First-principles data

Q: What does MACE-MPA-0 (machine-learned potential) give for Ta₂WSi₆ (C222)?
A: The E_f is -0.43 eV/atom.

Q: What does DFT (PBEsol) give for 4H-ZnS (P63mc)?
A: The volume per atom is 19.3 A^3/atom.
In experiments on it, the volume is 19.81 Å³/atom (4-layer polytype, diffraction).

Q: What does DFT (PBEsol) give for Sc2GaAlO6 (P-6m2)?
A: The volume per atom is 10.6 A^3/atom.

Q: What does PBE+U give for V₄Mn₂Fe₃O₁₈ (P1̄)?
A: The magnetic moment is 0.07 μ_B/atom.

Q: What does DFT (PBEsol) give for BaCoOSe (Cmcm)?
A: The volume per atom is 19.7 A^3/atom.

Q: What does PBE+rVV10L give for MoSSe (P6̄m2)?
A: The calculated minimum direct band gap is 0.901 eV.

Task: estimate the PBE+D3(BJ) result for TaReS₄ (P6̄m2).
Answer: density of states N(E) averaged over approximately E_F ± 0.2 eV 0.729 states/eV per atom

Q: What does PW91 give for HgNb2 (P63/mmc)?
A: The volume per atom is 19.0 A^3/atom.